Calculated properties

Within PBE, Ca2TiTaO6 [P4/mmm] (at the lattice parameters of Sr2TiTaO6) is found to have a calculated energy band gap of 0.00 eV.

Li2TaSbO6 [C2/m] was studied in r2SCAN0, where its calculated energy band gap equals 6.18 eV.

Measurements on Ga2O3 (phase not stated) find a band gap of 4.8 eV (native surface oxide on Ga). Ga2O3 [P-4m2] was studied in PBE, where its calculated energy band gap equals 0.00 eV.

Within PW91, W2MoC3 [P-6m2] (+2% strain applied along the [11-20] axis) is found to have a calculated energy band gap of 0.00 eV.

ScCrH2 [Pmmm] (at the lattice parameters of ScVH2) was studied in PBEsol, where its calculated energy band gap equals 0.00 eV.

When unstrained AlAs (F-43m) is measured, the band gap is 2.16 eV. Within HSE06@PBE, zinc-blende aluminum arsenide [F-43m] (biaxially strained by -3% in the (110) plane) is found to have a calculated energy band gap of 1.59 eV.

When CdF2 (Fm-3m) is measured, the band gap is 8.0 eV (approximate). fluorite cadmium fluoride [Fm-3m] was studied in GW (G0W0 from PBE), where its calculated energy band gap equals 5.59 eV.

In the lab, unstrained AlN (zinc blende, F-43m) shows a band gap of 5.34 eV (indirect). aluminum nitride [F-43m] (biaxially strained by +1% in the (111) plane) was studied in HSE06, where its calculated energy band gap equals 4.50 eV.

Within HSE06@PBE, β-bismuth trifluoride (biaxially strained by -1.5% in the (001) plane) is found to have a calculated energy band gap of 5.91 eV.

Within r2SCAN, ordered HfW0.5Mo1.5N3 [P3m1] is found to have a calculated energy band gap of 0.00 eV.

Within LDA, Zr3Fe4Sb2 [P-62m] (P = 6 GPa) is found to have a calculated energy band gap of 0.00 eV.

Within LDA, ordered Ga0.5Al0.5N [P3m1] (-1% strain applied along the [11-20] axis) is found to have a calculated energy band gap of 2.97 eV.